| Formula | Symmetry | System | Functional | Remark | Atomic volume [Å³ per atom] | experiment |
|---|---|---|---|---|---|---|
| BiLaSSr | R3m | - | HSE06 hybrid DFT | - | 32.4 | - |
| CoSiTa4 | I422 | +0.8% axial strain in the [110] direction | SG4 | - | 15.6 | - |
| ZnMoN2 | P63/mmc | - | SOGGA11 | - | 9.7 | - |
| Si5Sn | Imm2 | -1.5% axial strain in the [001] direction | GFN1-xTB (tight binding) | - | 23.2 | - |
| GaMo6Pt | Pm-3 | - | r2SCAN meta-GGA | - | 15.3 | - |
| GaLuNb2O8 | Cm | - | r2SCAN meta-GGA | - | 13.6 | - |
| Ca4GeP | P4/mmm | - | DFT-LDA | - | 26.6 | - |
| Nb2NiSi2 | P4/mbm | - | PET-OMat-S (machine-learned potential) | - | 14.6 | - |
| AlCuHg2S4 | I-42m | - | r2SCAN meta-GGA | - | 21.9 | - |
| CuN2Sb | I-42d | - | GAM | - | 14.1 | - |
| AlGa2O6Pd3 | C2/m | - | GGA-PBEsol | - | 10.9 | - |
| O12PbSe4Sn | P-1 | - | GGA-PBEsol | - | 15.7 | - |
| AuHfPdPt | I-4m2 | - | HSE06 hybrid DFT | - | 16.6 | - |
| ordered LiTa0.5Nb0.5O3 | P1 | - | r2SCAN+D3(BJ) | - | 12.1 | - |
| BeMg2Te5Zn2 | R3m | - | PET-OMat-S (machine-learned potential) | - | 30.1 | - |
| aluminium sulfide (Al2S3) | Pbcn | - | MACE-MPA-0 (machine-learned potential) | - | 17.2 | - |
| Cu2Sb-type MnAlGe | P4/nmm | at 10 GPa | HSE06 hybrid DFT | doubtful | 14.7 | MnAlGe (P4/nmm) at ambient pressure: volume = 15.15 Å³/atom (diffraction) |
| anatase HfO2 | I41/amd | -2% uniaxial strain along [001] | BEEF-vdW | - | 14.1 | unstrained HfO2 (P21/c): volume = 11.53 Å³/atom (diffraction) |
| thortveitite-type Sc2Ge2O7 | C2/m | -1.5% biaxial strain in the (100) plane | GGA-PBEsol | - | 12.2 | - |
| TiRh | Cmmm | - | TPSS | - | 14.7 | TiRh (P4/mmm): volume = 14.60 Å³/atom (diffraction) |
| Ir3W | Pm-3m | - | MACE-MPA-0 (machine-learned potential) | - | 14.7 | Ir3W (P63/mmc): volume = 14.35 Å³/atom (diffraction) |
| AgF6NaSn2 | R3 | - | r2SCAN meta-GGA | - | 15.5 | - |
| chalcopyrite-type zinc silicon phosphide | - | - | MACE-MPA-0 (machine-learned potential) | - | 19.6 | - |
| rhombohedral bismuth | - | -1.6% biaxial strain parallel to (11-20) | GGA-PBEsol | - | 33.7 | unstrained Bi (R-3m): volume = 35.38 Å³/atom (diffraction) |